Crystal	Space group	System	Theory	Remark	Result	lab value
CdRh2Zn	Fm-3m	-	mBEEF	-	average volume per atom 14.8 Å3/atom	-
BaB2PbO6	#148	-	PBEsol	-	elastic-constant Debye temperature TD 340.8 K	-
strontium calcium zirconium nitride SrCa2Zr3N6	#12	-	PET-OMat-S (machine-learned potential)	-	average volume per atom 13.9 Å3/atom	-
L12 Pd3Sn	Pm-3m	-	r2SCAN	-	polycrystalline longitudinal sound velocity 4.711 km s⁻¹; polycrystalline transverse sound velocity 2.339 km s⁻¹; elastic-constant Debye temperature TD 309.6 K	-
In3AlP2As2	P3m1	-3% uniaxial strain along [1-100]	HSE06	without LO-TO splitting	highest phonon wavenumber at q = 0 (without LO–TO splitting) 386 1/cm	-
BF2	P21/c	-	LDA	-	average volume per atom 11.8 Å3/atom	volume = 14.07 Å³/atom (diffraction)
Ru3AlNi2	P3m1	-	r2SCAN	-	lowest q = 0 optical phonon frequency ν_opt (minus sign if imaginary) 83.22 1/cm	-
Mg-Nb-Rh-In compound Mg2NbRh4In	#123	-	SCAN+rVV10	-	average volume per atom 15.1 Å3/atom	-
scandium aluminum nitride Sc4Al3N7	#160	-	PET-OMat-S (machine-learned potential)	-	shear modulus (VRH average) 145.7 GPa; isotropic Young's modulus in the Voigt–Reuss–Hill (VRH) scheme 356.0 GPa; elastic stiffness c11 429.6 GPa; elastic stiffness c12 124.8 GPa; elastic stiffness c13 83.93 GPa; elastic stiffness c33 474.4 GPa	-
mercury phosphide HgP2	#164	-	SOGGA	doubtful: it includes the strain energy of another functional's geometry	formation energy 0.07 eV atom⁻¹	-
francium silver bismuth chloride Fr2AgBiCl6	#225	-	PBEsol	-	average volume per atom 30.7 Å3/atom	-
Pt-Rh compound PtRh2	#139	-	PBEsol	-	elastic-constant Debye temperature TD 415.4 K	-
Sn3AsO4F3	#146	constrained to the Sn3PO4F3 lattice	r2SCAN	-	avg. NN distance rNN 1.900 Å	-
TiHf2S4Se2	#156	constrained to the Hf2SnS4Se2 lattice	HSE06+D3(BJ)	-	calculated Eg 1.02 eV	-
HfTiSi2S8	I-4m2	-0.75% uniaxial strain along [100]	HSE06	-	calculated minimum direct band gap 2.003 eV	-
strontium magnesium palladium germanide SrMgPdGe2	#119	-	BLYP	-	calculated Eg 0.00 eV	-
Ta8Zr3Nb	C2/m	-	PBEsol	-	calculated Eg 0.00 eV	-
tetragonal WO3	P4/ncc	+1.5% uniaxial strain along [110]	HSE06	-	lowest q = 0 optical phonon frequency ν_opt (minus sign if imaginary) -236.4 1/cm	-
palladium thallium bromide PdTl2Br6	#225	-	r2SCAN	-	refractive index difference ne − no 0.000	-
Ge3SnS3Se	#160	-	HSE06	doubtful: it relaxed to a cell whose proportions differ from the given one's by over 8%	average volume per atom 22.7 Å3/atom	-
rhombohedral selenium	#148	at p = 2 GPa	LDA	-	lowest q = 0 optical phonon frequency ν_opt (minus sign if imaginary) 105.4 1/cm	-
PbSnTeSe	P21/m	-	LDA	doubtful: it includes the strain energy of another functional's geometry	formation energy -0.37 eV atom⁻¹	-
gamma-indium monoselenide	#160	under uniaxial strain of -1.5% in the [1-100] direction	MVS	-	calculated minimum direct band gap 1.807 eV	unstrained InSe (rhombohedral, R3m): smallest direct gap = 1.35 eV
Hf-Nb-Pt-In compound HfNb3PtIn	#1	-	rMS-RPBEl	-	density of states within about 0.4 eV of the Fermi energy 0.809 states/eV per atom	-